Computed values

Ir2CoAl4 [R-3m] | PBEsol | formation energy -0.7 eV per atom
Cr3Si-type Nb3Rh | TM | DOS near EF (about ±0.4 eV) 0.900 states/eV per atom
tetragonal MnO4Ti [I-4m2], vanadium-on-Mn substitution, site fraction 1/5 | AM05 | total spin moment ms of the cell 12.99 Bohr magnetons | largest atomic spin magnetic moment 2.861 Bohr magnetons
hexagonal LaNi6Si4 [P-6m2], In-on-Si substitution (9-fold site), site fraction 1/12 | LDA (remark: doubtful: it includes the strain energy of another functional's geometry) | substitution energy 2.0 eV
W3P [C2] | vdW-DF-C09 | DOS near EF (about ±0.4 eV) 0.596 states/eV per atom
cubic GaIrMgNi [F-43m], Pd-on-Ni substitution, site fraction 1/8 | HSE06 | DOS near EF (about ±0.4 eV) 0.314 states/eV per atom
CuInSiTe4 [I-4], Zn substituting for In, 1 in 5 | PBEsol | substitution energy 0.2 eV
monoclinic HgPb5Te6 (010) surface [C2/m], film 20.3 angstroms in thickness | PBEsol | E_surf 0.3 J/m²
tetragonal ClLiO2 [P42/ncm], two-dimensional crystal, 3 monolayers | r²SCAN+D3(BJ) | EA 2.0 eV
rhombohedral CGe5PbSi4Sn [R3] | HSE06 (remark: doubtful: it includes the strain energy of another functional's geometry) | ΔE_mix vs. R3 Sn2Si4CGe5 and R3 Pb2Si4CGe5 8.641 meV atom⁻¹
tetragonal Cu3Pt4 [I4/mmm] | r2SCAN | calculated VBM–CBM gap 0.0 eV
monoclinic OsRuTe4 [P2/m], neutral Os interstitial, 24-atom host supercell, chemical potentials taken from the elemental phases | HSE06 (remark: doubtful: it includes the strain energy of another functional's geometry) | E_form 3.1 eV
trigonal Al2O6PbZr (11-20) surface [P-3m1], film 5.2 angstroms in thickness | r2SCAN | E_surf 0.7 J/m²
trigonal AsO6PbPt [P312], neutral Cu interstitial, 27-atom host supercell, chemical potentials taken from the elemental phases | r²SCAN+rVV10 | E_form 0.0 eV
triclinic bismuth orthotantalate [P-1], La-on-Ta substitution (site 1 of 2), site fraction 1/4 | HSE06 (remark: doubtful) | calculated widest band gap in the vicinity of the Fermi level 2.460 eV [experiment: undoped BiTaO4 (P-1): band gap = 3.06 eV (powder, UV-vis diffuse reflectance)]
rhombohedral Ba4HfO12RuSn2 [R-3m] | r2SCAN | formation energy -2.7 eV per atom